Computed values

Calculations on ordered Na0.5Li0.5AlO2 (space group Pc, monoclinic) (under biaxial strain of -1% in the (100) plane) with PBE yield a volume of 11.5 Å³/atom.
Calculations on Ba2BiNbO6 (space group P4/mmm, tetragonal) with PBE yield a volume of 16.4 Å³/atom.
Calculations on Eu3GaO (space group Pm-3m, cubic) (uniaxial strain ε = -1.5% along [111]) with SevenNet-0 (machine-learned potential) yield a volume of 24.4 Å³/atom.
Calculations on CsNbWO6 (space group Imma) (+1.5% biaxial strain in the (100) plane) with PBE yield a volume of 16.4 Å³/atom.
With PBE+D3(BJ), we obtain for Hf2ZrS3Se3 (space group P3m1, trigonal) a volume of 22.9 Å³/atom.
With PBE+D3(BJ), we obtain for α-TiNBr (uniaxial strain ε = -1.5% along [001]) a volume of 17.9 Å³/atom. In experiments on unstrained TiNBr (Pmmn), the volume is 18.26 Å³/atom (diffraction).
Calculations on rhombohedral GeTe with PBE yield a volume of 27.9 Å³/atom. In experiments on GeTe (Fm-3m), the volume is 27.16 Å³/atom (diffraction).
With CHGNet 0.3.0 (machine-learned potential), we obtain for CuPTe2 (space group R3m) (at 4 GPa) a volume of 22.1 Å³/atom.